Simulation summary

Fe2CoNi (Cmmm) was studied in MACE-MPA-0 (machine-learned potential), where its bulk modulus B equals 152 GPa.
NaLiTa2O6 (Pmm2) was studied in MACE-MPA-0 (machine-learned potential), where its bulk modulus B equals 145 GPa.
InAlO3 (R-3c) was studied in DFT-PBE, where its bulk modulus B equals 181 GPa.
Within SevenNet-l3i5 (machine-learned potential), Ti2MnFe (P4/mmm) is found to have a bulk modulus B of 227 GPa.
Within PET-OMat-S+D3(BJ) (machine-learned potential), Al2PAs (Pm) is found to have a bulk modulus B of 81 GPa.
Experiment gives Ge (Fd-3m) a bulk modulus of 77 GPa (298 K). Within WC, germanium is found to have a bulk modulus B of 68 GPa.
Al4SbAs3 (P-43m) (on the lattice of Ga4SbAs3) was studied in PET-MAD-S 1.6+D3(BJ) (machine-learned potential), where its bulk modulus B equals 66 GPa.
In5YN6 (P31m) was studied in PET-MAD-S 1.6 (machine-learned potential), where its bulk modulus B equals 130 GPa.
Experimentally, CaSnO3 (Pnma) has a bulk modulus of 163 GPa (high-pressure diffraction). cubic calcium metastannate was studied in DFT-PBEsol, where its bulk modulus B equals 162 GPa.
Ga4TeSe3 (P-3m1) (P-3m1 order with 17% unlike pairs) was studied in PET-OMAD-S+D3(BJ) (machine-learned potential), where its bulk modulus B equals 38 GPa.
In experiments on H4NBr (solid, Pm-3m), the bulk modulus is 16.7 GPa (single crystal, 280 K, from single-crystal elastic constants, cubic). Within DFT (LDA), H4NBr (P-43m) is found to have a bulk modulus B of 30 GPa.
Within DFT-PBEsol, Li4SrSe2I2 (P4/mmm) is found to have a bulk modulus B of 24 GPa.
Within DFT-r2SCAN, Li2PtO2 (Immm) is found to have a bulk modulus B of 103 GPa.
Sn2GePb (I2_12_12_1) was studied in PET-OMat-S (machine-learned potential), where its bulk modulus B equals 35 GPa.
Within PET-OMat-S (machine-learned potential), Pt3Hg3Sn2 (Pm) is found to have a bulk modulus B of 78 GPa.
Within MACE-MPA-0 (machine-learned potential), BaYAu2O5 (P4/mmm) is found to have a bulk modulus B of 93 GPa.
LaInTe3 (P3m1) was studied in PBE+D3(BJ), where its bulk modulus B equals 31 GPa.
Within DFT-PBE, Sn2GeSeTe2 (P-3m1) is found to have a bulk modulus B of 46 GPa.
Ga5AlN6 (Cm) was studied in PET-OMAD-S+D3(BJ) (machine-learned potential), where its bulk modulus B equals 193 GPa.
CsCl-type ScAl was studied in DFT-r2SCAN, where its bulk modulus B equals 82 GPa.
In the lab, Ti (hcp alpha phase, P63/mmc) shows a bulk modulus of 114 GPa (compression experiment). face-centered cubic titanium was studied in EAM (force field), where its bulk modulus B equals 98 GPa.
CdHgZn2S4 (P3m1) was studied in DFT-PBE, where its bulk modulus B equals 58 GPa.
In3GaPSb3 (Amm2) was studied in PET-MAD-S 1.6 (machine-learned potential), where its bulk modulus B equals 48 GPa.
Within PET-OMAD-S (machine-learned potential), L12 TiZn3 (Pm-3m) is found to have a bulk modulus B of 92 GPa.
Within SevenNet-l3i5 (machine-learned potential), Ti3InN4 (Pm-3m) (on the lattice of Zr3InN4) is found to have a bulk modulus B of 111 GPa.
Within MACE-MPA-0 (machine-learned potential), Ni6InAs (P4/mmm) is found to have a bulk modulus B of 174 GPa.
In experiments on Fe (Im-3m), the bulk modulus is 170 GPa (isothermal). Within DFT-PBEsol, elemental iron (Fm-3m) (remark: doubtful) is found to have a bulk modulus B of 321 GPa.
Within DFT-PBE, InGaAlN3 (Imm2) is found to have a bulk modulus B of 157 GPa.
Within MACE-MPA-0+D3(BJ) (machine-learned potential), YGaN2 (P-4m2) is found to have a bulk modulus B of 117 GPa.
TiWCN (Cm) was studied in PET-MAD-S 1.6 (machine-learned potential), where its bulk modulus B equals 258 GPa.
Within MEAM (force field), Mn3FeCo12 (P4/mmm) is found to have a bulk modulus B of 195 GPa.
Within PET-MAD-S 1.6 (machine-learned potential), SiGeSeS3 (P1) is found to have a bulk modulus B of 26 GPa.